cubic barium zirconium oxide, relaxed from R3m by DFT-r2SCAN => calculated bandgap energy 3.73 eV; vs expt.: band gap = 4.8 eV (cubic perovskite, powder, UV-visible spectroscopy)